At the LDA (VWN) level, Pt9FeW2 in P4/mmm shows a density of states within about 0.4 eV of the Fermi level of 1.121 states/eV per atom, a spin polarisation near the Fermi level of -32.25 % and a largest spin moment on one atom of 3.152 μB. At the r2SCAN meta-GGA level, SnZnCuAgTe4 in Ama2 shows a density of states within about 0.4 eV of the Fermi level of 0.245 states/eV per atom and an energy relative to the I-4 order of 26.72 meV/atom. At the DFT-LDA level, Heusler NbCo2Al in Fm-3m (spins 120° spiral) shows a density of states within about 0.4 eV of the Fermi level of 1.081 states/eV per atom, a largest spin moment on one atom of 0.351 μB and an energy relative to the parallel start of 32.80 meV per Co atom. When NbCo2Al (Fm-3m) is measured, the ordered moment is 0.67 μB (for Co). According to OFR2, NiCoFe2Ge8 in Immm ((010) plane strained biaxially by +1.6%) has a density of states within about 0.4 eV of the Fermi level of 0.326 states/eV per atom, a spin polarisation near the Fermi level of 33.82 % and a largest spin moment on one atom of 0.815 μB. According to r2SCAN meta-GGA, Sn3Zn3TaZr2Mg3 in P-1 (P-1 ordering, 67% unlike pairs) has a density of states within about 0.4 eV of the Fermi level of 0.417 states/eV per atom. According to AM05, IrCu2Mn3Si6 in C2/m has a density of states within about 0.4 eV of the Fermi level of 0.531 states/eV per atom. At the r2SCAN meta-GGA level, AuCoBa2N2 in Pmmm shows a density of states within about 0.4 eV of the Fermi level of 0.338 states/eV per atom and a largest spin moment on one atom of 1.547 μB. According to HISS, Co6USc3Ge2 in P3m1 ((0001) plane strained biaxially by +1%) has a density of states within about 0.4 eV of the Fermi level of 0.458 states/eV per atom, an energy relative to the unstrained cell of 0.544 meV/atom and a mean in-plane stress, positive in tension of 1.708 GPa. At the WC level, Au2SiTe3 in Cm shows a density of states within about 0.4 eV of the Fermi level of 0.388 states/eV per atom. At the DFT (PBEsol) level, Pb5S6 in C2/m shows a density of states within about 0.4 eV of the Fermi level of 0.488 states/eV per atom. At the WC level, Al4Ru6SiGe in C2/m (uniaxial strain ∥ [100]: -1%) shows a density of states within about 0.4 eV of the Fermi level of 0.563 states/eV per atom. According to PBEsol+U, La3GdO in P4/mmm has a density of states within about 0.4 eV of the Fermi level of 0.965 states/eV per atom and a largest spin moment on one atom of 7.083 μB.